Crystal	Symmetry	System	experiment	Theory	Remark	Result
Bi2Sb2Se3Te3	Cm	sheet, 1 layer	-	PBE+D3	doubtful: it includes the strain energy of another functional's geometry	formation energy -0.17 eV/atom
Au2AgSn	Cmcm	-	-	PET-OMAD-S (machine-learned potential)	-	minimum optical phonon frequency ω$_{min}$ at the Γ point (imaginary modes negative) 10.62 cm^-1
HfZrSi2	Pmc21	(010) surface, 5.3 Å film	-	GGA-PBE	-	average DOS within approximately ±0.2 eV of the Fermi level 1.050 states/eV per atom
monoclinic Hf$_{3}$ZrS$_{5}$Se$_{3}$	Cm, No. 8	-	-	MACE-MPA-0 (machine-learned potential)	doubtful: it includes the strain energy of another functional's geometry	formation energy -1.48 eV/atom
Ga3PAsSb	P3m1	(11-20) surface, 8.1 Å film	-	GGA-PBEsol	-	surface energy σ 0.58 J m-2
CaPbB₄C₄	I422	-	-	MACE-MPA-0 (machine-learned potential)	-	mean atomic volume 12.0 Å^3/atom
orthorhombic WMo$_{2}$VS$_{8}$	Pmm2, No. 25	-	-	PBE+D3(BJ)	-	formation energy -0.99 eV/atom
La2Si3O9	P63/m	neutral O interstitial, 28-atom cell	-	DFT-LDA	-	largest atomic shift in the host crystal 1.102 angstrom
orthorhombic RhIrO$_{4}$	Cmmm, No. 65	(010) facet, film 6.4 angstroms in thickness	-	GGA-PBE	-	average DOS within approximately ±0.2 eV of the Fermi level 0.635 states/eV per atom
HgCdSe2	P3m1	(11-20) surface, 4.4 Å film	-	GGA-PBE	-	ionisation energy 5.71 eV
Sn$_{2}$SiGeS$_{8}$	-	two-dimensional structure	-	HSE06@PBE	-	electron affinity (EA) 5.52 eV
cubic Hf$_{3}$InN$_{4}$	Pm-3m, No. 221	phosphorus at the nitrogen position (PN) (next to 6 Hf), on 1 of 16 sublattice sites	-	GGA-PBEsol	-	average DOS within approximately ±0.4 eV of the Fermi level 0.285 states/eV per atom
trigonal CdZnS$_{2}$	P3m1, No. 156	antimony at the zinc position (SbZn) (site 1 of 2), on 1 of 8 sublattice sites	-	GGA-PBEsol	-	substitution energy E$_{sub}$ 3.08 eV
zinc-blende aluminium nitride	-	-	AlN (P63mc): volume 10.43 Å³/atom (diffraction)	rev-vdW-DF2	-	mean atomic volume 10.6 Å^3/atom
cubic trigermanium tetranitride	I-43d, No. 220	sulfur at the nitrogen position (SN), on 1 of 16 sublattice sites	-	GGA-PBE	-	lattice constant a 7.000 angstrom; average of the 3 shortest interatomic distances from the doping site 2.264 angstrom; change in cell volume per atom 5.632 %
tetragonal GaAlN$_{2}$	P4/mmm, No. 123	(110) facet, film 8.3 angstroms in thickness	-	GGA-PBEsol	-	⟨d$_{NN}$⟩ 2.042 angstrom; geometric slab thickness excluding atomic radii 6.353 angstrom; shortest interatomic distance d$_{min}$ 1.987 angstrom
orthorhombic Ta$_{3}$WMo$_{2}$	Amm2, No. 38	neutral tungsten-on-tantalum antisite defect (WTa) (next to 4 Mo, 6 Ta and 4 W), 24-atom simulation cell, with respect to the elemental phases	-	GGA-PBEsol	-	E$_{form}$ 0.00 eV
tetragonal NbRu$_{2}$Al	P4/mmm, No. 123	(110) facet, film 6.5 angstroms in thickness	-	GGA-PBEsol	doubtful: it includes the strain energy of another functional's geometry	surface energy σ 2.55 J m-2
hexagonal MoVTe$_{4}$	P-6m2, No. 187	neutral interstitial oxygen atom ($\mathrm{O_{i}}$), 24-atom simulation cell	-	rev-vdW-DF2	-	average DOS within approximately ±0.4 eV of the Fermi level 0.416 states/eV per atom; spin polarization ratio near the Fermi energy -14.39 %; net spin magnetisation per cell 3.556 μ_B; largest local magnetic moment (spin contribution) 0.849 μ_B
monoclinic Al$_{6}$As$_{5}$P	Cm, No. 8	-	-	GGA-PBE	-	density ρ 3.410 g cm⁻³; ⟨d$_{NN}$⟩ 2.441 angstrom; lattice constant a 6.969 angstrom; length of lattice vector b 12.07 angstrom; c lattice constant 6.968 angstrom; lattice parameter β (conventional cell) 109.5 degrees
Ta3Nb2WC6	P-62m	-	-	GGA-PBEsol	-	formation energy -0.22 eV/atom
trigonal Zr$_{4}$Al$_{2}$CS	P-3m1, No. 164	nitrogen at the carbon position (NC), on 1 of 4 sublattice sites	-	GGA-PBEsol	-	substitution energy E$_{sub}$ -2.25 eV
Cs4F2ICl	P4/m	Se substituting for Cl, 1 in 4	-	HSEsol	-	calculated maximum gap around the Fermi energy 2.838 eV; calculated gap between the highest occupied and lowest unoccupied levels 1.239 eV; net spin magnetisation per cell 1 μ_B; largest local magnetic moment (spin contribution) 0.512 μ_B
tetragonal CoAgAl$_{2}$	P4mm, No. 99	(110) facet, film 4.5 angstroms in thickness	-	GGA-PBEsol	-	surface energy σ 1.28 J m-2
rhombohedral lanthanum gallium oxide	R-3c, No. 167	(11-20) facet, film 5.5 angstroms in thickness	-	MACE-MPA-0 (machine-learned potential)	-	surface energy σ 0.84 J m-2
monoclinic zirconium(IV) oxide	P2$_{1}$/c, No. 14	(001) facet, film 10.4 angstroms in thickness	ZrO2 (phase not stated): electron affinity 2.4 eV	HSE06@PBE	-	electron affinity (EA) 2.81 eV
trigonal HfSSe	P3m1, No. 156	two-dimensional structure, 5-layer	-	PBE+D3(BJ)	-	electron effective mass m* 0.40 m₀
tetragonal Ba$_{2}$TiNbO$_{6}$	P4/mmm, No. 123	-	-	GGA-PBEsol	-	average DOS within approximately ±0.4 eV of the Fermi level 0.206 states/eV per atom
monoclinic InGaAs$_{2}$	Pm, No. 6	neutral vacancy on the gallium sublattice (VGa) (site 4 of 4), 32-atom simulation cell, with respect to the elemental phases	-	GGA-PBEsol	-	E$_{form}$ 3.01 eV
InAlN2	P3m1	-	-	GGA-PBEsol	-	mean atomic volume 12.9 Å^3/atom
orthorhombic Y$_{2}$HfO$_{5}$	Cmcm, No. 63	(001) facet, film 16.3 angstroms in thickness	-	GGA-PBEsol	-	ionisation energy 4.40 eV
wurtzite magnesium telluride	P6$_{3}$mc, No. 186	(10-10) facet, film 7.9 angstroms in thickness	-	GGA-PBEsol	-	⟨d$_{NN}$⟩ 2.720 angstrom; geometric slab thickness excluding atomic radii 5.853 angstrom; shortest interatomic distance d$_{min}$ 2.678 angstrom